{"formula": "BeAl2SiAs4", "sg": "I-42m", "xc": "HSE", "calculated smallest direct band-gap energy E_g,dir [eV]": 1.79}
{"formula": "silicon disulfide", "sg": "P3_121", "xc": "rev-vdW-DF2", "frequency of the most intense Raman mode above 50 cm⁻¹ [1/cm]": 291, "frequency of the highest optical mode at q = 0 neglecting LO–TO splitting [1/cm]": 524, "observed": "SiS2 (bulk chain structure of edge-sharing tetrahedra, Ibam): highest zone-centre phonon 630 cm⁻¹ (Raman)"}
{"formula": "rubidium bromate", "sg": "R3m", "case": "start: HSE06", "xc": "GW (G0W0 from HSE06)", "calculated band gap [eV]": 7.41}
{"formula": "Mn4Co2Si3", "sg": "Amm2", "xc": "r²SCAN", "formation energy from the elements [eV per atom]": -0.40}
{"formula": "Lu2CCl2", "sg": "P-3m1", "xc": "HSE", "average volume per atom [Å³/atom]": 22.6}
{"formula": "beryllium phosphide", "sg": "I-42d", "xc": "HSE", "calculated smallest direct band-gap energy E_g,dir [eV]": 1.40}
{"formula": "Cu2FeGaS4", "sg": "C2", "xc": "r2SCAN+rVV10", "theoretical density [g/cm3]": 4.37, "formation energy with respect to competing phases [meV/atom]": 1, "atomization energy per atom [eV per atom]": 4.19}
{"formula": "defect chalcopyrite cadmium thioaluminate", "sg": "I-4", "xc": "r2SCAN+rVV10", "position of the strongest infrared absorption line [1/cm]": 427, "IR intensity of the strongest mode [km/mol per formula unit]": 905, "ΣI_IR/V (all modes) [km/mol per Å³]": 18.53, "frequency of the highest optical mode at q = 0 neglecting LO–TO splitting [1/cm]": 453, "observed": "highest zone-centre phonon 447 cm⁻¹ (at room temperature, by Raman scattering, on a single crystal)"}
{"formula": "Mg3CdZnTe5", "sg": "R3m", "xc": "r²SCAN", "theoretical density [g/cm3]": 4.46, "formation energy with respect to competing phases [meV/atom]": 15, "atomization energy per atom [eV per atom]": 2.75}
{"formula": "CoIBr", "sg": "I2_12_12_1", "xc": "r2SCAN+U", "formation energy from the elements [eV per atom]": -0.50}
{"formula": "Y3GaSi", "sg": "Pmc2_1", "xc": "r²SCAN", "formation energy from the elements [eV per atom]": -0.72}
{"formula": "ScPt2In", "sg": "I4/mmm", "xc": "r²SCAN", "elastic shear modulus [GPa]": 43, "modulus of elasticity [GPa]": 117}
{"formula": "Na2Cr3Si2O8", "sg": "I4", "case": "transition: Curie", "xc": "r2SCAN+U fit to orders", "Weiss temperature θ from a fit to spin-configuration energies [K]": -930}
{"formula": "TlHgF3", "sg": "Pnma", "xc": "DD-r2SCANH with spin-orbit coupling", "minimum direct energy gap less the fundamental gap with the dielectric-dependent hybrid DD-r²SCANH [eV]": 0.00}
{"formula": "PdCu2Au2", "sg": "I4/mmm", "xc": "r²SCAN", "formation energy from the elements [eV per atom]": -0.09}
{"formula": "ferric oxyhydroxide", "sg": "Cmc2_1", "case": "element: Fe", "xc": "r2SCAN+U+V", "average Hubbard interaction ⟨U⟩ by the linear-response (LR) method at the r2SCAN level [eV]": 5.35, "mean linear-response V (metal–ligand, r2SCAN) [eV]": 0.99}
{"formula": "CsPbLuF6", "sg": "C2/c", "xc": "GGA-PBE", "formation energy from the elements [eV per atom]": -3.17}
{"formula": "baddeleyite-type niobium oxynitride", "sg": "P2_1/c", "xc": "an optimally tuned hybrid with spin-orbit coupling", "calculated band gap [eV]": 2.44, "observed": "NbON (P21/c): band gap 2.1 eV (film)"}
{"formula": "PbTaO4", "sg": "C2", "xc": "r2SCAN+rVV10", "theoretical density [g/cm3]": 9.09, "formation energy with respect to competing phases [meV/atom]": 136, "atomization energy per atom [eV per atom]": 6.04}
{"formula": "Be28Al3C14N3", "sg": "Imm2", "case": "compare: mixture", "xc": "RPBE", "volume calculated with the RPBE functional [Å³/atom]": 7.44, "energy of formation E_f at the RPBE level [eV per atom]": -0.297}
{"formula": "Li7Ni2As3", "sg": "P3m1", "xc": "r²SCAN", "average volume per atom [Å³/atom]": 12.6}
{"formula": "CsMnO4", "sg": "I41/amd", "xc": "r²SCAN", "theoretical density [g/cm3]": 3.64, "formation energy with respect to competing phases [meV/atom]": 3, "atomization energy per atom [eV per atom]": 4.14, "observed": "CsMnO4 (orthorhombic, Pnma): density 3.579 g/cm³"}
{"formula": "K3Nb3V2O14", "sg": "P-3m1", "xc": "r²SCAN", "calculated band gap [eV]": 2.27}
{"formula": "orthorhombic chromium orthovanadate", "xc": "r²SCAN", "theoretical density [g/cm3]": 4.04, "atomization energy per atom [eV per atom]": 5.75}